compound, symmetry, method, result, lab value
triclinic C11H10Cu2I2N2S, P-1, r2SCAN+rVV10, ⟨V_Bader⟩(N) 13.0 Å3; ⟨V_Bader⟩(H) 6.5 Å3; ⟨V_Bader⟩(Cu) 14.5 Å3; ⟨V_Bader⟩(C) 10.4 Å3; ⟨V_Bader⟩(S) 18.0 Å3; ⟨V_Bader⟩(I) 48.1 Å3, -
tetragonal BaSm2Sc2O7, P42/mnm, r2SCAN meta-GGA, ΔEf -3.7 eV atom⁻¹, -
beta-K2SO4-type Rb2ZnBr4, -, r2SCAN+rVV10, V/N 34 Å³ per atom, Rb2ZnBr4 (Pna21): volume = 35.64 Å³/atom (diffraction)
triclinic C7H8AgN5O3, P-1, r2SCAN+rVV10, splitting of the top two valence bands 0.11 eV, -